{"compound": "intermetallic TiW", "space_group": "P2_1/m", "system": "(100)-oriented surface, film thickness 8.2 Å", "method": "EAM (force field)", "E_surf [J/m^2]": 2.3}
{"compound": "ZrTi2N3", "space_group": "P2/m", "method": "DFT (PBE)", "density of electronic states g(E) within roughly 0.4 eV on either side of the Fermi level [states/eV per atom]": 0.406}
{"compound": "CrSiTe3 (chromium silicon telluride)", "space_group": "R-3", "method": "DFT-LDA", "largest on-site spin moment [μB]": 3.448, "measured": "ordered moment = 2.86 μB (layered rhombohedral, single crystal, for Cr, 2 K, dc magnetization)"}
{"compound": "GaIn3As2Sb2", "space_group": "Pm", "system": "substitutional tin on the antimony site (4-fold site), doped with 25% tin", "method": "optB88-vdW", "density of electronic states g(E) within roughly 0.4 eV on either side of the Fermi level [states/eV per atom]": 0.377}
{"compound": "intermetallic TaPt3", "space_group": "Pmmn", "system": "(100)-oriented surface, film thickness 4.6 Å", "method": "DFT (PBEsol)", "WF [eV]": 5.4}
{"compound": "BaNCSCl", "space_group": "P2_1/m", "system": "(010)-oriented surface, film thickness 9.1 Å", "method": "RPBE", "electron affinity [eV]": 1.6}
{"compound": "W2HfGeO8", "space_group": "Immm", "method": "SevenNet-l3i5 (machine-learned potential)", "remark": "doubtful: it relaxed to a cell whose proportions differ from the given one's by over 8%", "volume per atom [Å³ per atom]": 12}
{"compound": "Mg6SeTe5", "space_group": "P-3m1", "system": "(10-10)-oriented surface, film thickness 10.7 Å", "method": "revPBE", "ionization potential (IP) [eV]": 4.6}
{"compound": "In3Ga2As5 (indium gallium arsenide)", "space_group": "I-4m2", "system": "(100)-oriented surface, film thickness 6.4 Å", "method": "DFT-LDA", "electron affinity [eV]": 4.6}
{"compound": "YBr (yttrium monobromide)", "space_group": "P-3m1", "method": "r2SCAN+D3(BJ)", "a [Å]": 3.761, "unit cell dimension c [Å]": 9.986, "density ρ [g/cc]": 4.583, "average nearest-neighbor distance [Å]": 2.908, "average layer-to-layer distance [Å]": 9.986}
{"compound": "rutile titanium dioxide", "space_group": "P4_2/mnm", "system": "(110)-oriented surface, film thickness 9.7 Å", "method": "MACE-MPA-0+D3(BJ) (machine-learned potential)", "E_surf [J/m^2]": 1.0, "measured": "TiO2 (rutile, P42/mnm): mean surface energy = 2.2 J/m² (surface enthalpy)"}
{"compound": "TaMoGe2Si2", "space_group": "I41md", "method": "MACE-MPA-0 (machine-learned potential)", "compression modulus [GPa]": 180}
{"compound": "intermetallic BaSrHgBi2", "space_group": "Ima2", "method": "MACE-MPA-0 (machine-learned potential)", "transverse elastic wave velocity in the polycrystal [km/s]": 1.152, "Debye temperature derived from elastic moduli [K]": 113.3}
{"compound": "FeNi3ZnAl3", "space_group": "P4mm", "method": "DFT (PBE)", "density of electronic states g(E) within roughly 0.2 eV on either side of the Fermi level [states/eV per atom]": 0.593, "Hill-averaged shear modulus GH [GPa]": 76.75, "aggregate Young's modulus Y (VRH) [GPa]": 198.8, "c11 [GPa]": 214.2, "c12 [GPa]": 136.9, "c13 [GPa]": 133.7}
{"compound": "SnMg2GeO6", "space_group": "R3", "system": "substitutional indium on the magnesium site (site 2 of 2), 1-in-8 replacement", "method": "optB88-vdW", "computed width of the largest electronic gap close to EF [eV]": 2.283, "computed E_gap (HOMO-LUMO) [eV]": 0.000}
{"compound": "Pd4GeSi3", "space_group": "R3", "method": "DFT (PBE)", "a [Å]": 6.876, "unit cell dimension c [Å]": 8.777}